DFT results

In experiments on bulk Si3N4 (cubic spinel, Fd-3m), the band gap is 4.8 eV (powder, soft X-ray absorption and emission spectroscopy).
Q: What does HSE06@PBE give for β-trisilicon tetranitride(0001) (space group P6_3/m) (t_film = 5.8 Å)?
A: The theoretical minimum direct band gap is 3.744 eV.

Q: What does HSE06 give for a Sb_As center in orthorhombic In2PAs (space group Pmn2_1) (site fraction 1/8)?
A: The theoretical max. energy gap near EF is 0.877 eV and the theoretical E_gap (HOMO-LUMO) is 0.877 eV.

Q: What does r²SCAN+SOC give for orthorhombic HfZrN(100) (space group Pmn2_1) (t_film = 8.2 Å)?
A: The vacuum work function is 3.19 eV.

Q: What does PBE give for a V_Sn⁰ center (site 2 of 2) in triclinic Sn2Si7C (space group P1) (30-atom cell, μi = μi(pure element)) (remark: doubtful: it includes the strain energy of another functional's geometry)?
A: The E_f is 0.56 eV.

Q: What does LDA give for monoclinic Ge2Sn3SiN8 (space group C2)?
A: The electron effective mass is 0.21 m₀.

Q: What does HSE06@PBE give for a (111)-oriented surface of cubic calcium dichloride (CaCl2) (space group Fm-3m) (t_film = 15.3 Å)?
A: The ionization potential is 8.29 eV.

Task: estimate the rigid-ion Morse (force field) result for rhombohedral MgZnO2(10-10) (space group R-3m) (t_film = 3.5 Å).
Answer: surface formation energy 1.82 J/m2

Task: estimate the LDA result for orthorhombic Ti2Ni2GeSi (space group Pmn2_1).
Answer: DOS near EF (about ±0.4 eV) 0.520 states/eV per atom

Q: What does revPBE give for the (100) surface of Cd3SSe2 (space group I-4m2) (8.6 Å film)?
A: The ionization potential is 5.71 eV.

Q: What does r²SCAN+D3(BJ)-ATM give for tetragonal KNa2AsO4(100) (space group I-42m) (t_film = 14.3 Å) (remark: doubtful: it includes the strain energy of another functional's geometry)?
A: The surface formation energy is 0.70 J/m2.

Q: What does PBEsol give for the (11-20) surface of NiAgIn3 (space group P3m1) (7.0 Å film)?
A: The vacuum work function is 4.28 eV.

Task: estimate the PET-OMat-S (machine-learned potential) result for tetragonal Pt4SiGe (space group I4_1/amd).
Answer: bulk modulus B 185 GPa

Q: What does PBEsol give for a Ta_W center in tetragonal WReO6 (space group P4/mmm) (site fraction 1/4) (remark: doubtful)?
A: The DOS near EF (about ±0.4 eV) is 0.154 states/eV per atom.

Q: What does PBE+D3(BJ) give for a two-dimensional crystal of monoclinic HfSnSe2Te2 (space group Pm) (2-layer)?
A: The mean NN distance is 2.745 angstrom, the geometric thickness (center to center of the outermost atoms) is 9.937 angstrom and the average layer-to-layer distance is 6.513 angstrom.

In experiments on ThS (Fm-3m), the work function is 3.4 eV (Richardson value, A = 100 A/cm2K2, thermionic emission).
Task: estimate the r²SCAN+SOC result for rock-salt thorium monosulphide(110) (t_film = 4.0 Å).
Answer: vacuum work function 3.06 eV

Q: What does PET-OMAD-S (machine-learned potential) give for orthorhombic MgYRu (space group Cmcm) (remark: doubtful: it relaxed to a cell whose proportions differ from the given one's by over 8%; without LO-TO splitting)?
A: The highest-frequency Γ mode without LO–TO splitting is 388 cm^-1.

Q: What does PBE give for hexagonal AuCu(11-20) (space group P-6m2) (t_film = 5.7 Å)?
A: The vacuum work function is 4.89 eV.

Task: estimate the PBE result for hexagonal Mo3CrN4(11-20) (space group P-6m2) (t_film = 5.6 Å) (remark: doubtful).
Answer: surface formation energy 2.14 J/m2

Task: estimate the r2SCAN result for a V_Ge⁰ center (site 2 of 3) in hexagonal Ge3Si (space group P-6m2) (simulation box of 32 atoms).
Answer: average outward displacement of the defect's nearest neighbors -0.138 angstrom and maximum host-atom displacement 0.385 angstrom

Task: estimate the r2SCAN result for a Li_Hg center in rhombohedral CdHgTe2 (space group R3m) (site fraction 1/7).
Answer: cell length a 4.617 angstrom, lattice constant c 22.68 angstrom, ⟨d⟩ from the doped site to its 4 NNs 2.741 angstrom and volumetric strain based on volume per atom -1.457 %

Q: What does PBEsol give for arsenopyrite-type cobalt diantimonide(001) (t_film = 11.5 Å)?
A: The DOS near EF (about ±0.2 eV) is 0.456 states/eV per atom.

In the lab, Cs2PtI6 (Fm-3m) shows an optical gap of 1.3 eV (powder, UV-vis-NIR with integrating sphere).
Q: What does HSE06@PBE give for Cs2PtI6 (space group Fm-3m)?
A: The theoretical bandgap energy is 1.09 eV.

Task: estimate the PET-OMat-S (machine-learned potential) result for a V_Si⁰ center (4-fold site) in tetragonal LaIrSi3 (space group I4mm) (25-atom cell, μi = μi(pure element)).
Answer: E_f 2.07 eV

Q: What does HSE06@PBE give for the (010) surface of NaBiS2 (space group Fdd2) (8.7 Å film)?
A: The ionization potential is 5.02 eV.

Q: What does PBEsol give for zinc-blende boron monophosphide(110) (space group F-43m) (t_film = 20.8 Å)?
A: The mean NN distance is 1.943 angstrom, the slab thickness d between the centres of the outermost atoms is 19.47 angstrom and the minimum nearest-neighbour distance is 1.890 angstrom.

Q: What does PBE give for orthorhombic platinum monosilicide(001) (space group Pnma) (t_film = 9.0 Å)?
A: The DOS near EF (about ±0.2 eV) is 0.397 states/eV per atom.

Task: estimate the PBE+D3 result for rhombohedral BaSr3Si8 (space group R32) (remark: doubtful: it includes the strain energy of another functional's geometry).
Answer: formation enthalpy -0.36 eV per atom

Task: estimate the PBEsol result for AlBNAs (space group Cm).
Answer: minimum nearest-neighbour distance 1.444 angstrom

Task: estimate the PBE result for the (11-20) surface of TiSiC2 (space group R3m) (4.8 Å film) (remark: doubtful: it includes the strain energy of another functional's geometry).
Answer: surface formation energy 2.18 J/m2

Q: What does PBE give for monoclinic Ba2LaTaO6(010) (space group C2/m) (t_film = 6.1 Å)?
A: The electron affinity is 2.39 eV.

Task: estimate the PBE result for orthorhombic Ti2Co3GeSi3 (space group Amm2).
Answer: DOS near EF (about ±0.4 eV) 0.767 states/eV per atom

Q: What does LDA give for hexagonal WVS4 (space group P-6m2)?
A: The DOS near EF (about ±0.4 eV) is 0.400 states/eV per atom, the spin polarization near the Fermi level is -4.20 % and the maximum site-projected spin moment is 0.205 μB.